[r2SCAN] AuSr₂As (No. 225): cell length a = 7.615 Å, mass per unit volume = 6.726 g/cm^3, avg. NN distance rNN = 3.297 Å, min. NN distance for Au = 3.297 Å
[HSE06] wurtzite magnesium selenide, +2% biaxial strain in the (0001) plane: calculated E_gap = 3.40 eV; vs expt.: unstrained MgSe (zinc blende, F-43m): band gap = 4.05 eV (300 K)
[PBEsol] ZnMgSi (No. 216): V/N = 18.4 Å3/atom
[HSEsol] Y₃MgN (No. 221) (remark: without LO-TO splitting): highest optical phonon frequency at Γ = 330 cm-1
[PBEsol+D3(BJ)] Li2CsI3 (P-4m2), at 4 GPa: V/N = 29.6 Å3/atom
[WC] SnO2 (C2/m): V/N = 13.1 Å3/atom; vs expt.: SnO2 (P42/mnm): volume = 11.97 Å³/atom (diffraction)
[PET-MAD-S 1.6 (machine-learned potential)] CdGeI4 (P2/m) (remark: doubtful: it includes the strain energy of another functional's geometry): mixing energy relative to GeI₂ and CdI₂ in the R-3m structure = 4.356 meV atom⁻¹
[HSE06] AlGa₂Ni₂ (No. 164), +1% biaxial strain in the (0001) plane: calculated E_gap = 0.00 eV
[PBEsol] PdBaH₆ (No. 166), on the lattice of SrPdH6: calculated E_gap = 1.55 eV
[LDA] MgCa₅ (No. 123) (remark: doubtful: it relaxed to a cell whose proportions differ from the given one's by over 8%): V/N = 34.7 Å3/atom
[HSE06] CdLiCs₂F₆ (No. 139) (remark: doubtful: it relaxed to a cell whose proportions differ from the given one's by over 8%): electronic DOS in a window of about ±0.2 eV centered on the Fermi energy = 0.548 states/eV per atom
[PBEsol] PdPtNi2GeSi (P4mm): minimum optical phonon frequency ω_min at the Γ point (imaginary modes negative) = 95.00 cm-1
[PBEsol] A15 AuV₃ (No. 223): bulk modulus B = 212 GPa
[PET-MAD-S 1.6 (machine-learned potential)] M-type lutetium orthotantalate, -1.5% uniaxial strain along [001]: V/N = 11.7 Å3/atom; vs expt.: unstrained LuTaO4 (P2/c): volume = 11.92 Å³/atom (diffraction)
[HSEsol] Ni₃Nb₂Mg (No. 123), -0.8% biaxial strain in the (001) plane: minimum optical phonon frequency ω_min at the Γ point (imaginary modes negative) = 98.74 cm-1
[PBEsol] LiCu2BiS4 (I-42m), +1.5% biaxial strain in the (001) plane, other dimensions held: electronic DOS in a window of about ±0.2 eV centered on the Fermi energy = 0.479 states/eV per atom, E_strained − E_unstrained = 3.134 meV atom⁻¹, direction-averaged in-plane stress σip (positive for tension) = 1.584 GPa
[r2SCAN] RbAg2H3 (Immm): formation energy per atom = 0.06 eV atom⁻¹
[HSE06] AlCu₂BS₄ (No. 82), +1.6% biaxial strain in the (001) plane, other dimensions held: minimum optical phonon frequency ω_min at the Γ point (imaginary modes negative) = 82.05 cm-1
[TPSS] CrTaC (No. 156): electronic DOS in a window of about ±0.2 eV centered on the Fermi energy = 0.436 states/eV per atom, Fermi-surface average of vF = 3.907 10⁵ m/s
[HSE06] Ca2Cu2In (Immm): formation energy per atom = -0.29 eV atom⁻¹
[PET-MAD-S 1.6 (machine-learned potential)] Ba₄H₄At₃Cl (No. 107): shear sound speed (polycrystalline) = 1.442 km s⁻¹, Debye temperature ΘD from the average sound velocity = 152.2 K
[PBEsol+DMFT] PrNiB2 (Amm2): largest local d moment surviving at long times in the paramagnet = 0.079 Bohr magnetons, maximum short-time (τ = 0) d-shell moment = 1.080 Bohr magnetons, m*/m_band = 1.095
[r2SCAN] WRu (P42/mmc): V/N = 15.0 Å3/atom
[LDA] ordered Ta₀.₅Nb₀.₅PtPd₄ (No. 12), +4.5% uniaxial strain along [100], other dimensions held: electronic DOS in a window of about ±0.4 eV centered on the Fermi energy = 0.675 states/eV per atom